Relaxed structures from a DFT study of InGaZnO4 (R3m) with W on 6.25% of the Zn sites (7.7×10²⁰ cm⁻³); crystal with Ga and Zn in separate layers, periodic array of neutral dopants, at the undoped r2SCAN lattice

They can include metastable forms, forms that only their symmetry keeps from distorting, and reference structures, such as a clean host or a free molecule. Many lattices were held, and may come from another functional.

A doped cell at another concentration (Ga4In4WZn3O16, net moment 2.5 μB), relaxed in r2SCAN on the undoped crystal's lattice:
{"group": "R3m", "cell": {"a": 6.621, "c": 25.765}, "sites": [["Ga", "3a", 0, 0, 0.5685], ["Ga", "9b", 0.1696, 0.3392, 0.8988], ["In", "3a", 0, 0, 0.7812], ["In", "9b", 0.1685, 0.3369, 0.1177], ["O", "3a", 0, 0, 0.0745], ["O", "3a", 0, 0, 0.4937], ["O", "3a", 0, 0, 0.6452], ["O", "3a", 0, 0, 0.9106], ["O", "9b", 0.0022, 0.5011, 0.9048], ["O", "9b", 0.0029, 0.5015, 0.0765], ["O", "9b", 0.003, 0.5015, 0.4917], ["O", "9b", 0.1688, 0.3375, 0.9804], ["W", "3a", 0, 0, 0.9956], ["Zn", "9b", 0.1699, 0.3399, 0.3346]]}

A doped cell (16 Ga, 16 In, 64 O, 1 W and 15 Zn atoms, net moment 2 μB), relaxed in r2SCAN on the undoped crystal's lattice:
112
Lattice="-6.6213 3.8228 8.5883 6.6213 3.8228 8.5883 0 7.6456 -8.5883" pbc="T T T"
O 0 7.654 -6.072
O 0 3.843 -4.102
O -1.638 6.68 -4.102
O 1.638 6.68 -4.102
O -3.291 9.57 -4.113
O 0 9.591 -4.124
O 3.291 9.57 -4.113
In 0 7.67 -3.077
O -1.648 8.589 -1.985
O 1.648 8.589 -1.985
O 0 5.734 -1.911
Zn -1.727 8.664 -0.038
Zn 1.727 8.664 -0.038
Zn 0 11.474 0.02
W 0 5.734 0.106
O 0 1.907 0.543
O -1.645 4.785 0.472
O 1.645 4.785 0.472
O -3.315 7.648 0.543
O 0 7.634 0.472
O 3.315 7.648 0.543
O -4.969 10.511 0.552
O -1.661 10.524 0.558
O 1.661 10.524 0.558
O 4.969 10.511 0.552
O 0 5.734 2.298
Ga 0 1.918 2.519
O -1.659 2.889 2.453
O 1.659 2.889 2.453
O -3.293 5.72 2.453
O 3.293 5.72 2.453
Ga -3.305 7.642 2.519
Ga 3.305 7.642 2.519
O -4.958 8.597 2.516
O -1.634 8.594 2.453
O 1.634 8.594 2.453
O 4.958 8.597 2.516
Ga -4.97 10.51 2.522
Ga -1.657 10.518 2.531
Ga 1.657 10.518 2.531
Ga 4.97 10.51 2.522
O -3.316 11.465 2.522
O 0 11.468 2.505
O 3.316 11.465 2.522
Ga -1.686 4.761 2.62
Ga 1.686 4.761 2.62
Ga 0 7.681 2.62
O -4.945 4.789 4.476
O -1.612 4.803 4.508
O 1.612 4.803 4.508
O 4.945 4.789 4.476
O -3.281 7.628 4.464
O 0 7.596 4.508
O 3.281 7.628 4.464
O -1.654 10.49 4.476
O 1.654 10.49 4.476
O 0 13.38 4.479
In -4.945 8.589 5.512
In 4.945 8.589 5.512
In -3.309 11.469 5.532
In 0 11.467 5.547
In 3.309 11.469 5.532
In -1.653 2.867 5.577
In 1.653 2.867 5.577
In -3.309 5.736 5.577
In 3.309 5.736 5.577
In -1.656 8.599 5.577
In 1.656 8.599 5.577
In 0 5.734 5.679
O -3.309 3.824 6.612
O 0 3.802 6.644
O 3.309 3.824 6.612
O -4.973 6.703 6.603
O -1.673 6.7 6.644
O 1.673 6.7 6.644
O 4.973 6.703 6.603
O -3.326 9.557 6.603
O 0 9.555 6.612
O 3.326 9.557 6.603
O -1.662 12.42 6.599
O 1.662 12.42 6.599
Zn -3.319 3.818 8.577
Zn 3.319 3.818 8.577
Zn -4.948 6.596 8.551
Zn 4.948 6.596 8.551
Zn -1.65 6.687 8.608
Zn 1.65 6.687 8.608
Zn -3.22 9.588 8.551
Zn 0 9.567 8.577
Zn 3.22 9.588 8.551
Zn -1.64 12.433 8.563
Zn 1.64 12.433 8.563
Zn 0 15.273 8.563
O -3.304 5.724 9.146
O 0 5.734 9.148
O 3.304 5.724 9.146
O -1.643 8.601 9.146
O 1.643 8.601 9.146
O 0 11.472 9.141
Ga -3.306 5.73 11.12
Ga 0 5.734 11.121
Ga 3.306 5.73 11.12
O -1.656 6.69 11.093
O 1.656 6.69 11.093
Ga -1.65 8.6 11.12
Ga 1.65 8.6 11.12
O 0 9.563 11.111
Ga 0 11.473 11.11
In -1.656 6.691 14.135
In 1.656 6.691 14.135
In 0 9.556 14.12
O 0 7.654 15.187

A doped cell (16 Ga, 16 In, 64 O, 1 W and 15 Zn atoms), relaxed in r2SCAN on the undoped crystal's lattice:
112
Lattice="-6.6213 3.8228 8.5883 6.6213 3.8228 8.5883 0 7.6456 -8.5883" pbc="T T T"
O 0 7.641 -6.086
O 0 3.831 -4.11
O -1.635 6.679 -4.105
O 1.635 6.679 -4.105
O -3.312 9.571 -4.126
O 0 9.576 -4.132
O 3.312 9.571 -4.126
In 0 7.663 -3.066
O -1.671 8.605 -2.024
O 1.671 8.605 -2.024
O 0 5.691 -1.913
Zn -1.791 8.711 -0.084
Zn 1.791 8.711 -0.084
Zn 0 11.463 0.014
W 0 5.907 0.117
O 0 7.725 0.157
O 0 1.894 0.54
O -1.554 4.777 0.5
O 1.554 4.777 0.5
O -3.314 7.653 0.545
O 3.314 7.653 0.545
O -4.963 10.505 0.546
O 4.963 10.505 0.546
O -1.674 10.54 0.557
O 1.674 10.54 0.557
O 0 5.828 2.293
O -3.289 5.723 2.446
O 3.289 5.723 2.446
O -1.585 8.57 2.407
O 1.585 8.57 2.407
Ga 0 1.908 2.512
O -1.657 2.883 2.474
O 1.657 2.883 2.474
Ga -3.29 7.644 2.522
Ga 3.29 7.644 2.522
O -4.949 8.592 2.52
O 4.949 8.592 2.52
Ga -4.968 10.504 2.518
Ga -1.652 10.507 2.528
Ga 1.652 10.507 2.528
Ga 4.968 10.504 2.518
O -3.311 11.456 2.533
O 0 11.46 2.508
O 3.311 11.456 2.533
Ga -1.67 4.767 2.602
Ga 1.67 4.767 2.602
Ga 0 7.683 2.79
O -4.947 4.785 4.464
O -1.597 4.819 4.5
O 1.597 4.819 4.5
O 4.947 4.785 4.464
O -3.258 7.644 4.468
O 3.258 7.644 4.468
O -1.649 10.457 4.476
O 1.649 10.457 4.476
O 0 13.377 4.471
O 0 7.61 4.624
In -1.656 2.87 5.536
In 1.656 2.87 5.536
In -4.951 8.59 5.522
In 4.951 8.59 5.522
In -3.306 11.464 5.509
In 0 11.461 5.537
In 3.306 11.464 5.509
In -3.307 5.736 5.562
In 3.307 5.736 5.562
In 0 5.717 5.731
In -1.671 8.606 5.659
In 1.671 8.606 5.659
O -3.305 3.822 6.597
O 0 3.775 6.64
O 3.305 3.822 6.597
O -4.967 6.691 6.592
O 4.967 6.691 6.592
O -3.344 9.568 6.63
O 0 9.575 6.647
O 3.344 9.568 6.63
O -1.661 12.413 6.589
O 1.661 12.413 6.589
O -1.686 6.684 6.67
O 1.686 6.684 6.67
Zn -4.968 6.616 8.541
Zn 4.968 6.616 8.541
Zn -3.33 3.833 8.561
Zn 3.33 3.833 8.561
Zn -1.66 6.683 8.634
Zn 1.66 6.683 8.634
Zn -3.276 9.578 8.582
Zn 0 9.57 8.611
Zn 3.276 9.578 8.582
Zn -1.638 12.427 8.555
Zn 1.638 12.427 8.555
Zn 0 15.266 8.564
O -3.326 5.725 9.146
O 0 5.722 9.14
O 3.326 5.725 9.146
O -1.664 8.607 9.139
O 1.664 8.607 9.139
O 0 11.483 9.147
Ga -3.31 5.726 11.113
Ga 0 5.729 11.116
Ga 3.31 5.726 11.113
O -1.654 6.688 11.068
O 1.654 6.688 11.068
Ga -1.655 8.6 11.114
Ga 1.655 8.6 11.114
O 0 9.559 11.087
Ga 0 11.475 11.113
In -1.655 6.688 14.134
In 1.655 6.688 14.134
In 0 9.552 14.116
O 0 7.648 15.184
